{"formula": "ordered Ga0.5Al0.5P", "sg": "P3m1", "xc": "GGA-PBEsol", "V/N [Å³ per atom]": 20.3}
{"formula": "Ba1 O6 Pb1 Zr2", "sg": "Amm2", "case": "pressure: 6 GPa", "xc": "r²SCAN", "V/N [Å³ per atom]": 14.3}
{"formula": "As1 Bi1 Cd5 P2 Zn1", "sg": "Amm2", "case": "+1.5% equibiaxial strain in (001)", "xc": "GGA-PBEsol", "V/N [Å³ per atom]": 25.0}
{"formula": "MnGaSe2Cl", "sg": "P2/m", "xc": "MACE-MPA-0 (machine-learned potential)", "remark": "not the ground state", "V/N [Å³ per atom]": 23.6}
{"formula": "MoSi2-type Hf2Cu", "sg": "I4/mmm", "xc": "GGA-PBE", "V/N [Å³ per atom]": 18.9, "observed": "volume 18.64 Å³/atom (diffraction)"}
{"formula": "ordered In0.8Ga0.2P0.6Sb0.4", "sg": "R3m", "xc": "GGA-PBEsol", "V/N [Å³ per atom]": 27.8}
{"formula": "alpha-Ti", "sg": "P6_3/mmc", "xc": "revTPSS", "V/N [Å³ per atom]": 16.8, "observed": "volume 17.66 Å³/atom (diffraction)"}
{"formula": "Co1 Ni1 Sb6", "sg": "C2/m", "case": "+1% equibiaxial strain in (001)", "xc": "GGA-PBEsol", "V/N [Å³ per atom]": 24.0}
{"formula": "Hf1 S5 Se5 Sn3 Zr1", "sg": "P3m1", "xc": "PBE+D3(BJ)", "V/N [Å³ per atom]": 23.6}
{"formula": "Mg3Sb2", "sg": "Pn-3m", "xc": "r²SCAN", "V/N [Å³ per atom]": 29.0, "observed": "Mg3Sb2 (P-3m1): volume 26.18 Å³/atom (diffraction)"}
{"formula": "Cd3 Y1", "sg": "Fm-3m", "xc": "SevenNet-0 (machine-learned potential)", "V/N [Å³ per atom]": 23.3, "observed": "volume 25.45 Å³/atom (diffraction)"}
{"formula": "rock-salt NbC", "sg": "Fm-3m", "xc": "PET-OMAD-S (machine-learned potential)", "V/N [Å³ per atom]": 11.0, "observed": "volume 11.16 Å³/atom (diffraction)"}
{"formula": "N2 O1 Si2", "sg": "Cmc2_1", "case": "uniaxial strain ∥ [100]: -1%", "xc": "LDA", "V/N [Å³ per atom]": 11.8, "observed": "unstrained N2 O1 Si2 (Cmc21): volume 11.82 Å³/atom (diffraction)"}
{"formula": "Mn1 Nb2 Si6", "sg": "C222", "case": "+1% equibiaxial strain in (001)", "xc": "GGA-PBE", "V/N [Å³ per atom]": 14.0}
{"formula": "ordered Ga0.5Al0.5P0.5As0.5", "sg": "Pmm2", "xc": "GFN1-xTB (tight binding)", "V/N [Å³ per atom]": 22.2}
{"formula": "Se1 Te1", "sg": "P4/mmm", "case": "uniaxial strain ∥ [110]: -0.75%", "xc": "LAK", "V/N [Å³ per atom]": 28.6}